DFT results

Crystal & Space group & System & Method & Remark & Theoretical band gap [eV] & experiment \\
\hline
WC-type ZrS & - & +2% biaxial strain in the (10-10) plane, other dimensions held & GFN1-xTB (tight binding) & - & 0.00 & unstrained ZrS (NaCl type, Fm-3m): band gap = 0 eV (a metal, no gap) \\
Mn5SSe3Te & R3m & - & HSE06 & not the ground state & 0.97 & - \\
NiAg2Si & I4/mmm & - & PBEsol & - & 0.00 & - \\
Mg4Se3Te & Cm & - & PBEsol+D3 & - & 2.15 & - \\
Cu3MoAs2 & P-4m2 & - & PBEsol & - & 0.00 & - \\
Ag3Al5 & Cmm2 & - & PBEsol & - & 0.00 & - \\
InS & Cmcm & - & r2SCAN & - & 0.00 & InS (orthorhombic, Pnnm): band gap = 1.9 eV \\
Pb3CdSnS5 & R3m & -1% uniaxial strain along [0001] & r2SCAN+rVV10 & - & 0.50 & - \\
BaPtO3 & C2/m & - & HSE06 & - & 3.53 & - \\
wurtzite-derived Mg2PN3 & - & - & r2SCANh & - & 5.10 & band gap = 5.0 eV (powder, diffuse reflectance) \\
CsGaTe2 & P42/m & - & HSE06 & - & 2.20 & - \\
alpha-B & - & at 5 GPa & MN15-L & - & 1.47 & B (phase not stated) at ambient pressure: band gap = 1.55 eV (298 K) \\
Ag2CdGeSe3Te & Cm & +0.8% biaxial strain in the (010) plane & HSE06 & - & 0.67 & - \\
Fr2NaTl3Cl6 & Amm2 & - & HSE06 & - & 3.96 & - \\
CsCaTlF4 & I4mm & - & r2SCAN & - & 4.92 & - \\
Au8Mn3Cu & C2/m & - & HISS & - & 0.00 & - \\